Simulation summary

r²SCAN+DMFT at 600 K with no U on the anions, paramagnetic, at long wavelengths gives F6 Li1 Ru1 (space group #148) a long-wave refractive index by DMFT of 1.81.
r²SCAN, with independent particles predicts that Au has a film's extinction coefficient k at 193 nm of 1.22, a film's refractive index n at 193 nm of 1.78 and a thickness for an optical density of 3 at 193 nm of 88 nm.
HSE06+D3 gives S3 Sb4 Se3 (space group #26) a calculated least direct gap of 1.47 eV, a calculated band gap with spin-orbit coupling of 1.34 eV, a density of 5.66 g/cm³ and an energy above competing phases of 5 meV/atom. As measured, S3 Sb4 Se3 (alloy, Pnma) has a band gap of 1.33 eV (nanostructure, optical absorption).
LDA predicts that Zr3SiO8 (space group I-42m) has a volume of 10.4 Å³/atom.
r2SCAN predicts that Ca4Ru6O19 (space group I23) has a volume of 12.7 Å³/atom.
G0W0@r²SCAN predicts that Ag2CdSiS4 (space group I-42m) (start: r²SCAN) has a least direct gap by G0W0 from r2SCAN of 2.37 eV and an excess of the least direct gap over the band gap by G0W0 from r2SCAN of 0.11 eV. As measured, Ag2CdSiS4 (Pmn21) has a band gap of 2.56 eV (powder, diffuse reflectance).
r²SCAN+DMFT at 600 K with a fixed double counting, paramagnetic, with an assumed rate for phonons predicts that Co3 Fe2 Mn1 (space group #123) has a resistivity at 600 K by DMFT of 101.2 μΩ cm and a paramagnet's Seebeck coefficient at 600 K by DMFT of 8 μV/K.
r²SCAN, for the best-conducting or the mean polarisation predicts that Al1 Cu7 (space group #225) has an energy of the lowest plasmon for the best-conducting or the mean polarisation of 11.21 eV.